Calculated properties

r2SCAN+DMFT at 600 K with a fixed double counting predicts that Fe3 Ge2 Pb1 [Cmmm, #65] (double counting: fixed, kelvin: 600) has a magnetic-ion PDOS normalized to the total DOS at the poorer DMFT gap edge (0 when the gap is absent or determined by a wide band) of 0.00 %.
r2SCAN+rVV10 gives the (001) surface of CuScSe2 [C2/m] a surface formation energy of 0.42 J m-2.
HSE gives Al1 C1 N1 Si1 [Pmc21, #26] a theoretical smallest direct gap of 3.14 eV.
r²SCAN predicts that Zr3TiO8 [I-42m] has a theoretical electronic band gap of 3.88 eV.
HSE predicts that B1 Cl3 [P63/m, #176] has a theoretical electronic band gap of 5.92 eV.
r²SCAN predicts that Nb1 Ti8 [I4/mmm, #139] has a density of 5.04 g/cm³, an E_hull (compound itself excluded from the hull) of 94 meV per atom, an atomization energy per atom of 4.78 eV/atom and a N(EF) of 1.50 per eV per atom.
r2SCAN+U gives FeNbO4 [I41md] a density of 5.28 g/cm³ and an E_hull (compound itself excluded from the hull) of 32 meV per atom.
r²SCAN predicts that defect chalcopyrite MgGa2Se4 has a volume per atom of 25.6 Å^3/atom.
r²SCAN predicts that Co6 Ga1 Sc12 [Im-3, #204] has a maximum on-site magnetic moment of 0.81 μB, a net magnetization of 0.03 T, an abs(P(EF)) of 36 % and an E(lowest non-FM order) − E(FM) of 13 meV per magnetic atom.
r²SCAN gives rocksalt LaN [Fm-3m, #225] a bulk modulus B0 of 132 GPa. As measured, it has a bulk modulus of 135 GPa (rocksalt (B1), powder, 300 K, high-pressure XRD).
r2SCAN+U gives the (100) surface plane of tetragonal BiFeO3 a surface formation energy of 0.98 J m-2.
r2SCAN+rVV10 gives Ca2(CN2)I2 [C2/m] a bulk modulus B0 of 22 GPa.
r2SCAN+rVV10 gives Cu1 Ga3 P2 Se2 [P-4m2, #115] a magnetic moment of 0.00 μB per atom.
r²SCAN gives Rh1 Zn5 [Immm, #71] (remark: the crystal is unstable) a decomposition energy for Zn(s) release of 0.01 eV per Zn atom.
r²SCAN gives CaTe3O8 [C2/c] a density of 5.65 g/cm³, an E_hull (compound itself excluded from the hull) of -29 meV per atom and an atomization energy per atom of 4.17 eV/atom. When it is measured, the density is 5.699 g/cm³ (carlfriesite, calculated from cell, X-ray).
HSE06 with spin-orbit coupling predicts that Bi1 Sb1 [R3m, #160] has a HSE06 band gap reduction due to spin-orbit coupling of 0.08 eV and an Eg (HSE06, no SOC) of 0.08 eV.